compound; space group; case; functional; remark; result; measured
AlGa2NP2; Imm2, No. 44; -; PBEsol; without LO-TO splitting; highest optical phonon frequency at Γ 528 1/cm; -
diamond-cubic germanium; Fd-3m, No. 227; -; RPBE; doubtful; density of states within about 0.2 eV of the Fermi energy 0.027 states/eV per atom; -
Al2InPAs2; P3m1, No. 156; -; HSE06@PBE; -; computed direct band gap 1.703 eV; -
rock-salt SrS; Fm-3m; -; PBE; -; mean atomic volume 27.9 Å³ per atom; volume = 27.27 Å³/atom (diffraction)
PbCd; P4/mmm, No. 123; -; WC; -; density of states within about 0.4 eV of the Fermi energy 0.420 states/eV per atom; -
ScGaAl2N4; P-42m; -; PBEsol; -; "direction-averaged hole mass mh (harmonic mean) 2.663 m0; Hill-averaged shear modulus GH 76.76 GPa; Young's modulus (Voigt–Reuss–Hill average) 201.7 GPa; elastic constant C11 238.2 GPa; elastic constant C12 148.2 GPa"; -
TiSiO4; I-4m2; -; rigid-ion Morse (force field); without LO-TO splitting; highest optical phonon frequency at Γ 851 1/cm; -
Zr2HfCN2; P-3m1, No. 164; -; PET-OMat-S (machine-learned potential); -; "elastic constant C44 159.8 GPa; Poisson's ratio from the Hill-averaged bulk and shear moduli 0.233; polycrystalline longitudinal sound velocity 6.886 km/s; S-wave velocity of the polycrystalline material 4.060 km/s; Debye temperature from elastic constants 579.8 K"; -
cubic boron arsenide; F-43m, No. 216; -; PBE+D3(BJ); -; direction-averaged hole mass mh (harmonic mean) 0.236 m0; -
Co2RuTa; P4/mmm, No. 123; -; PET-OMAD-S (machine-learned potential); -; mean atomic volume 12.5 Å³ per atom; -
AuAg2; R-3m, No. 166; -; r2SCAN; -; mean atomic volume 17.3 Å³ per atom; -
Cs2AgBiCl6 double perovskite; Fm-3m; -; PET-OMat-S+D3(BJ) (machine-learned potential); -; mean atomic volume 31.4 Å³ per atom; volume = 31.43 Å³/atom (293 K, diffraction)
ordered Na0.25Li0.75; Fm-3m, No. 225; -; PBE; -; bulk modulus B0 12 GPa; -
AgLaSb2; P4/nmm, No. 129; -; PET-OMAD-S (machine-learned potential); without LO-TO splitting; highest optical phonon frequency at Γ 151 1/cm; highest zone-centre phonon = 151 cm⁻¹ (single crystal, 295 K, Raman)
B1 lithium bromide; -; under an applied pressure of 5 GPa; GW (G0W0 from PBE); -; computed direct band gap 7.931 eV; LiBr (Fm-3m) at ambient pressure: band gap = 7.6 eV
clausthalite (lead(II) selenide); -; -; PBEsol; -; "Hill-averaged shear modulus GH 29.45 GPa; Young's modulus (Voigt–Reuss–Hill average) 74.70 GPa; elastic constant C11 135.3 GPa; elastic constant C12 12.93 GPa; elastic constant C44 17.18 GPa; frequency of the highest optical mode at Γ in the computed cell 92.12 1/cm"; shear modulus = 25.4 GPa, Young's modulus = 66.9 GPa (clausthalite), C11 = 123.7 GPa (300 K), C12 = 19 GPa (cubic), C44 = 15.91 GPa (298 K)
rock salt hafnium monocarbide; -; -; WC; -; density of states within about 0.2 eV of the Fermi energy 0.144 states/eV per atom; -
B4 zinc(II) oxide; -; under an applied pressure of 4 GPa; r2SCAN; -; mean atomic volume 11.6 Å³ per atom; ZnO (P63mc) at ambient pressure: volume = 11.90 Å³/atom (293 K, diffraction)
rock-salt LiCl; Fm-3m; at 2.5 GPa; PET-OMAD-S (machine-learned potential); -; mean atomic volume 15.3 Å³ per atom; LiCl (Fm-3m) at ambient pressure: volume = 17.00 Å³/atom (diffraction)
AlLiSi; F-43m, No. 216; under an applied pressure of 2.5 GPa; PBEsol; without LO-TO splitting; highest optical phonon frequency at Γ 392 1/cm; -
β-tin; I41/amd, No. 141; -; PBEsol; without LO-TO splitting; highest optical phonon frequency at Γ 132 1/cm; highest zone-centre phonon = 126.6 cm⁻¹ (β-Sn, Γ5 mode, zero-pressure value of fit to pressure data, Raman spectroscopy)
alpha-MoB2; P6/mmm; at 16 GPa; PBE; -; "density of states within about 0.2 eV of the Fermi energy 0.471 states/eV per atom; Fermi-surface average of vF 6.709 10⁵ m/s"; -
InAl2SbAs2; I-4m2; -; PBEsol; doubtful; "orientationally averaged electronic relative permittivity εr,∞ 12.72; long-wavelength index of refraction (isotropic average) 3.567"; -
anduoite (ruthenium diarsenide); -; (100) plane strained biaxially by -1.5%; HSE06@PBE; doubtful: the step to a band edge, which was taken from another method's bands, may not hold here; computed band gap Eg 0.92 eV; unstrained RuAs2 (Pnnm): band gap = 0.69 eV (powder, temperature-dependent resistivity)